| Crystal | Symmetry | Functional | Formation energy [eV per atom] | lab value |
|---|---|---|---|---|
| Rb2Hg3Sn2F12 | C2/m, no. 12 | r2SCAN+rVV10 | -2.5 | - |
| MgCd(SeCN)4 | P-1, no. 2 | r²SCAN | 0.0 | - |
| Tl3Bi | R-3m, no. 166 | r²SCAN | 0.0 | - |
| SrCdBiH | R-3m, no. 166 | r²SCAN | -0.5 | - |
| ScSbO4 | Cmmm, no. 65 | r²SCAN | -2.6 | - |
| palladium phosphide sulfide (PdPS) | P213, no. 198 | r²SCAN | -0.4 | - |
| Pt7Al | P4/mmm, no. 123 | r²SCAN | -0.4 | - |
| Sr2AgZn3 | Imm2, no. 44 | r²SCAN | -0.3 | - |
| MgPd2Ga | Fm-3m, no. 225 | GGA-PBEsol | -0.7 | - |
| indium monobromide (InBr) | I41/amd, no. 141 | r2SCAN+rVV10 | -0.7 | InBr (Cmcm): formation enthalpy -175.3 kJ/mol (298 K) |
| lead bromide hydroxide (Pb(OH)Br) | P63mc, no. 186 | r²SCAN | -1.1 | - |
| LaGaSb2 | I-42d, no. 122 | r²SCAN | -0.8 | - |
| MgGe2As2S2 | R-3m | r2SCAN+rVV10 | -0.6 | - |
| TlSe-type thallium indium sulfide | - | r2SCAN+rVV10 | -0.7 | - |
| Ac4Ge3 | I-43d, no. 220 | r²SCAN | -0.9 | - |
| CaGeO3 | Imma | HSE | -2.3 | CaGeO3 (P-1): formation enthalpy -1280 kJ/mol (298 K, thermochemical tables) |
| Li2AuGa2 | R-3m, no. 166 | r²SCAN | -0.4 | - |
| Li2ReRuP2 | P-4m2 | r²SCAN | -0.5 | - |
| Na3LuF6 | R3, no. 146 | r²SCAN | -3.5 | - |
| Ba2OsH6 | Fm-3m, no. 225 | r²SCAN | -0.7 | - |
| SrBiCl | P4/nmm | r2SCAN+rVV10 | -1.8 | - |
| CaMgPd | P4/nmm, no. 129 | GGA-PBEsol | -0.5 | - |
| Cs2CuInCl6 | R3m, no. 160 | rev-vdW-DF2 | -1.5 | - |
| Be2Re2N3 | P-3m1, no. 164 | r²SCAN | -0.7 | - |